DFT results

Calculations on indium(I) selenide (P6₃/mmc) with HSEsol+SOC yield a computed bandgap of 0.00 eV. Experiment gives KLaS2 (R-3m) an optical gap of 3.82 eV (at room temperature, from the photoluminescence excitation spectrum, on a lightly Eu-doped single crystal). Calculations on potassium lanthanum sulfide (112̄0) (R3̄m) (6.4 Å thick layer) with HSE06 yield a computed bandgap of 2.81 eV. With r²SCAN+SOC, we obtain for γ-CuTi-type TiAg a computed bandgap of 0.00 eV. Calculations on the potassium indium hydride KInH (R3̄m) with OFR2 yield a computed bandgap of 0.00 eV. With EV93, we obtain for a (110) slab of gold germanide Au₈Ge (I4/mmm) (12.3 Å thick layer) a computed bandgap of 0.00 eV. With r²SCAN+SOC, we obtain for a (101̄0) slab of platinum zinc germanide Pt₂ZnGe₂ (P3̄m1) (11.2 Å thick layer) a computed bandgap of 0.00 eV. With MVS, we obtain for a (101̄0) slab of manganese gallium germanide Mn₂Ga₂Ge (P3̄m1) (10.6 Å thick layer) a computed bandgap of 0.00 eV. Calculations on intermetallic SrMgSn (001) (Pnma) (17.5 Å thick layer) with HSE06 yield a computed bandgap of 0.34 eV. With HISS, we obtain for a (100) slab of potassium sodium niobium selenide K₂NaNbSe₄ (I4̄2m) (4.0 Å thick layer) a computed bandgap of 3.08 eV. Calculations on the zirconium molybdenum tungsten oxide Zr₂Mo₃WO₁₆ (P1) with r²SCAN yield a computed bandgap of 3.37 eV. As measured, Nb3S4 (P63/m) has a band gap of 0 eV (a metal, no gap). Calculations on Nb3S4 (P63/m) with r²SCAN yield a computed bandgap of 0.00 eV. With HSE06, we obtain for the sodium erbium chloride Na₃ErCl₆ (P2₁/c) a computed bandgap of 5.33 eV.